Simulation summary

Q: What does vdW-DF2 give for 1T-HfSe2 (P-3m1)?
A: The volume is 28 Å³/atom.

Q: What does PBE give for lead cadmium sulfide (PbCdS2) (P3m1, #156) (under 1.5 GPa)?
A: The volume is 30 Å³/atom.

Task: estimate the MACE-MPA-0 (machine-learned potential) result for AlPO4 (P21) (+3% biaxial strain in the (010) plane).
Answer: volume 17 Å³/atom
Experimentally, unstrained AlPO4 (P3121) has a volume of 12.86 Å³/atom (diffraction).

Task: estimate the PET-OMat-S (machine-learned potential) result for Al2PAs (P3m1, #156) (under 1 GPa).
Answer: volume 22 Å³/atom

Task: estimate the PBE+U result for barium strontium manganese oxide (BaSr3Mn4O12) (P-6m2, #187).
Answer: volume 12 Å³/atom

Task: estimate the SevenNet-0 (machine-learned potential) result for Mg2SnSiO6 (R3) (+3% biaxial strain in the (0001) plane).
Answer: volume 11 Å³/atom

Q: What does rigid-ion Morse (force field) give for magnesium zinc oxide (Mg3Zn5O8) (Pm, #6) ((001) in-plane biaxial strain of +2%)?
A: The volume is 12 Å³/atom.

Task: estimate the rev-vdW-DF2 result for Ge2InGaTe5 (P3m1, #156).
Answer: volume 28 Å³/atom

Q: What does PBE give for tin iron tantalum oxide (Sn2FeTaO6) (P4/mmm, #123) (remark: not the ground state)?
A: The volume is 13 Å³/atom.

Q: What does PBEsol give for In3GaSe4 (I-42m) (+0.75% uniaxial strain along [001])?
A: The volume is 26 Å³/atom.

Task: estimate the PBE result for intermetallic Ag6GaBi (Pmm2, #25) ((001) in-plane biaxial strain of -1.5%).
Answer: volume 20 Å³/atom

Q: What does PET-OMat-S (machine-learned potential) give for titanium vanadium oxide (TiV3O8) (Cmmm, #65)?
A: The volume is 10 Å³/atom.

Task: estimate the MACE-MPA-0 (machine-learned potential) result for CGeSi14 (P-42m, #111).
Answer: volume 19 Å³/atom

Task: estimate the PBEsol result for intermetallic TiPd2Zn (P4/mmm, #123) ((001) in-plane biaxial strain of +1%).
Answer: volume 15 Å³/atom

Task: estimate the rVV10 result for intermetallic Au2Bi (Fd-3m, #227) (under 0.5 GPa).
Answer: volume 22 Å³/atom
Experiment gives Au2Bi (Fd-3m) at ambient pressure a volume of 20.87 Å³/atom (diffraction).

Task: estimate the PBE result for In3AlP2Sb2 (R3m).
Answer: volume 30 Å³/atom

Q: What does MACE-MPA-0+D3(BJ) (machine-learned potential) give for gallium aluminum oxide (GaAl3O6) (R-3, #148) ((0001) in-plane biaxial strain of -1%)?
A: The volume is 9 Å³/atom.

Task: estimate the MACE-MPA-0+D3(BJ) (machine-learned potential) result for InGa3TeSe3 (P3m1, #156).
Answer: volume 27 Å³/atom

Task: estimate the PBE result for tin germanide (SnGe) (Fmmm, #69).
Answer: volume 24 Å³/atom

Q: What does MACE-MPA-0 (machine-learned potential) give for nickel oxide (NiO) (R-3m, #166)?
A: The volume is 10 Å³/atom.
When NiO (Fm-3m) is measured, the volume is 9.08 Å³/atom (diffraction).

Q: What does PBEsol give for InGaNSb (P3m1, #156) ((0001) in-plane biaxial strain of +0.5%)?
A: The volume is 22 Å³/atom.

Q: What does PBEsol give for tungsten chromium silicide (WCr2Si6) (C222, #21) ((001) in-plane biaxial strain of +2%)?
A: The volume is 13 Å³/atom.

Task: estimate the PBE result for ZnTe (F-43m) (+0.75% biaxial strain in the (001) plane).
Answer: volume 30 Å³/atom
Experiment gives unstrained ZnTe (F-43m) a volume of 28.22 Å³/atom (diffraction).

Q: What does PBE give for scandium gallium oxide (ScGaO3) (R32, #155) (under 4 GPa)?
A: The volume is 11 Å³/atom.